Calculated properties

When Sc2TiN3 [Immm] is calculated with DFT-PBE, the density is 4.621 g/cm^3, the ⟨d<sub>NN</sub>⟩ is 2.180 Å, the length of lattice vector a is 3.115 Å, the b lattice parameter is 4.422 Å, the cell length c is 9.383 Å and the average distance from Ti to its 6 nearest neighbors is 2.172 Å. We ran DFT-r2SCAN on vacancy-ordered double perovskite rubidium hexachlorostannate and found that its Voigt–Reuss–Hill shear modulus is 7.80 GPa, its aggregate Young's modulus Y (VRH) is 19.78 GPa, its elastic stiffness c11 is 21.64 GPa, its elastic stiffness c12 is 10.45 GPa, its elastic stiffness c44 is 9.75 GPa and its Poisson's ratio ν<sub>H</sub> in the Hill approximation is 0.268. When a (110)-oriented surface of stishovite (silica) (14.8 Å thick) is calculated with DFT-PBEsol, the VBM depth below vacuum is 7.92 eV. In experiments on SiO2 (amorphous), the ionisation energy is 9.4 eV. When the (0001) surface of beta-Ge3N4 [P63/m] (4.6 Å film) is calculated with PBE0@PBE, the computed energy band gap is 2.30 eV. When Y2ScInN4 [R3m] is calculated with MACE-MPA-0 (machine-learned potential), the volume is 13.5 Å³ per atom. We ran DFT (LDA) on a Bi dopant on a Pb site in rhombohedral MgAu<sub>2</sub>PbSn<sub>2</sub> [R3m, #160] (1 of 4 replaced) (remark: doubtful: it includes the strain energy of another functional's geometry) and found that its energy of substitution is 0.03 eV. When the (11-20) surface of Zr4C3N [R-3m] (8.3 Å film) is calculated with DFT-r2SCAN, the work function φ is 3.30 eV. When a sheet of α-platinum dioxide [P6<sub>3</sub>mc, #186] (3-layer slab) is calculated with PBE0@PBE, the computed energy band gap is 3.70 eV. In experiments on PtO2 (P-3m1), the band gap is 1.3 eV (film, optical).